Simulation summary

## (501) Pt surface [No. 225], unreconstructed, vicinal to (100)
RPBE on rescaled PBEsol geometries results
remark: not checked against measurements
work function φ: 5.35 eV
experimental value: Pt (Fm-3m): work function 5.6 eV (before Cs adsorption)

## Sn/Al(111) surface alloy with 0.25 ML Sn in the top layer
r2SCAN+rVV10 results
remark: the added element's arrangement is assumed
work function φ: 4.32 eV

## Co [P63/mmc], (6-1-50) surface, unreconstructed, terrace ending in a close pair of planes, vicinal to (10-10), second lowest-energy edge termination in PBEsol, whose least coordinated atom is Co with 5 neighbours
r2SCAN+rVV10 on rescaled PBEsol geometries results
remark: not checked against measurements
work function φ: 4.57 eV
experimental value: Co (hcp, P63/mmc): work function 5 eV

## (210) Ir surface [No. 225], unreconstructed, vicinal to (110)
DFT-PBEsol results
remark: not checked against measurements
work function φ: 5.09 eV
experimental value: Ir (fcc, Fm-3m): work function 5 eV (single crystal, (210) face, field emission)

## Ni [No. 225], (7 -1 1) surface, unreconstructed, vicinal to (100)
r2SCAN+rVV10 on rescaled PBEsol geometries results
remark: not checked against measurements
work function φ: 4.85 eV

## (11-27) Ti surface [No. 194], unreconstructed, vicinal to (0001)
LDA on rescaled PBEsol geometries results
remark: not checked against measurements
work function φ: 3.80 eV
experimental value: Ti (hcp, P63/mmc): work function 4.33 eV

## (211) CoSi₂ surface [No. 225], fluorite-type structure, 16.3 Å slab, relaxed in the 1×1 cell, cut between atomic planes 1.08 Å apart, with Co and Si outermost on both sides
DFT-r2SCAN results
work function φ: 4.79 eV
experimental value: CoSi2 (Fm-3m): work function 4.62 eV (polycrystal)

## Au [Fm-3m], (110) surface, 16.0 Å slab, with a stepped cut in a cell of 2.92 × 8.25 Å
DFT-r2SCAN results
work function φ: 5.01 eV
experimental value: work function 5.16 eV ((110) face)